formula & symmetry & method & incompressibility [GPa] & experiment \\
\hline
europium iridium germanide (EuIrGe$_{3}$) & #107 & HSEsol & 107 & bulk modulus 101.4 GPa (powder, synchrotron XRD in neon) \\
B1 MgS & - & vdW-DF-cx & 76 & bulk modulus 78.9 GPa \\